Formula	Space group	Case	Theory	Remark	Result	experiment
monoclinic Ag8In2Sn	C2/m, monoclinic	(110)-oriented surface, 8.1 Å thick film	r²SCAN	-	E_surf 0.87 J m-2	-
tetragonal Sc5In2Al	I4/mmm, tetragonal	-	HSE	-	calculated electronic band gap 0.00 eV	-
monoclinic CuGaBr4	C2, monoclinic	-	GGA-PBEsol	-	E_onset (α = 10 μm⁻¹) 2.426 eV; R at 589 nm 16.55 %; refractive index at a wavelength of 589 nm 2.363; Im(ñ) at 589 nm 0.130; refractive index at a wavelength of 193 nm 2.646; Im(ñ) at 193 nm 0.825	-
tetragonal TiGaAl	I4_1/amd, tetragonal	(001)-oriented surface, 12.0 Å thick film	r²SCAN+SOC	-	calculated electronic band gap 0.00 eV	-
tetragonal NiTi	I4/mmm, tetragonal	-	EAM (force field)	doubtful	volume 14.1 Å³ per atom	NiTi (P21/m): volume 13.64 Å³/atom (diffraction)
monoclinic Mg2Pb2SnS5	C2/m, monoclinic	Na incorporated on the Mg sublattice (Na_Mg), 1 in every 6 substituted	r²SCAN+SOC	-	calculated maximum bandgap in the neighbourhood of the Fermi energy 0.367 eV; calculated electronic gap between occupied and empty levels 0.000 eV	-
NbRh	P4/mmm	In substituting for Nb, 25% In	r²SCAN+SOC	-	density of electronic states g(E) within roughly 0.4 eV on either side of the Fermi level 0.744 states/eV per atom	-
hexagonal Sc3O	P6_3/mcm, hexagonal	-	mBEEF	-	density of electronic states g(E) within roughly 0.4 eV on either side of the Fermi level 1.002 states/eV per atom	-
ZrPtIn	F-43m	neutral In vacancy, 24-atom cell	GGA-PBEsol	-	density of electronic states g(E) within roughly 0.4 eV on either side of the Fermi level 1.117 states/eV per atom	-
cubic CaLaCuGa	F-43m, cubic	(110)-oriented surface, 5.1 Å thick film	GGA-PBEsol	-	density of electronic states g(E) within roughly 0.2 eV on either side of the Fermi level 0.800 states/eV per atom	-
GeNO2	Pm	As substituting for Ge (site 2 of 2), 1 in 8	HSE06+D3(BJ)	-	calculated maximum bandgap in the neighbourhood of the Fermi energy 2.394 eV; calculated electronic gap between occupied and empty levels 1.665 eV; net μ_spin per cell 1 μB; maximum spin magnetic moment on a single atom 0.217 μB	-
orthorhombic CaCuSi2	Cmcm, orthorhombic	-	LDA	-	density of electronic states g(E) within roughly 0.4 eV on either side of the Fermi level 0.299 states/eV per atom	-